Simulation summary

compound & space group & method & result & measured \\
\hline
CrB-type strontium monogermanide & Cmcm, no. 63 & DFT-r2SCAN & formation energy -0.7 eV/atom & - \\
rhombohedral Sr$_{2}$YN$_{2}$Cl & R$\bar{3}$m, no. 166 & DFT-r2SCAN & computed band gap 1.8 eV & - \\
K3Cu2Mn2F12 & P2 & r2SCAN+U & energy above competing phases 0 meV/atom & - \\
Yb2Zn3Ge3 & C2/m & DFT-r2SCAN & net magnetic moment 0.0 μB/atom & - \\
monoclinic LuCr$_{3}$Se$_{6}$ & C2/m, no. 12 & r2SCAN+rVV10 & largest atomic moment 2.92 μB; magnetisation 0.00 T; lead of parallel spins over the best other order -1 meV per magnetic atom & - \\
Y4AsP3 & R-3m & DFT-HSE06 & computed band gap 0.0 eV & - \\
Na2LiNiH6 & Fm-3m & DFT-PBE & computed band gap 0.0 eV & - \\
orthorhombic cobalt dioxide (CoO$_{2}$) & Pnma, no. 62 & DFT-HSE06 & band gap by HSE06 1.46 eV & - \\
CsCl-type cesium iodide & - & DFT-HSE06 & computed least direct gap 5.05 eV & band gap = 6.3 eV (B2 (CsCl-type)) \\
AlMoI2Br4 & Pmc21 & r2SCAN+U+rVV10 & computed band gap 2.5 eV & - \\
triclinic H$_{2}$Cl$_{2}$O$_{5}$ & P1, no. 1 & r2SCAN+D4 & energy above competing phases 175 meV/atom & - \\
tetragonal Fe$_{2}$BrF$_{5}$ & P4/nbm, no. 125 & r2SCAN+rVV10 & energy above competing phases 46 meV/atom & - \\
orthorhombic Pt$_{5}$Si$_{2}$ & Immm, no. 71 & DFT-r2SCAN & computed band gap 0.0 eV & - \\
elpasolite Cs$_{2}$NaCeBr$_{6}$ & - & the Hubbard-I limit (on PBEsol, with multiplets scaled to measurement) & f ion's valence in the Hubbard-I limit 3; energy to bring an electron from the filled bands into the f shell, in the Hubbard-I limit 5.6 eV & - \\
rhombohedral RbMoN$_{2}$ & R$\bar{3}$m, no. 166 & DFT-PBE & shear modulus 79 GPa; Young's modulus 195 GPa & - \\
rhombohedral LiSn$_{2}$P$_{2}$ & R$\bar{3}$m, no. 166 & DFT-r2SCAN & volume 22 Å³/atom & - \\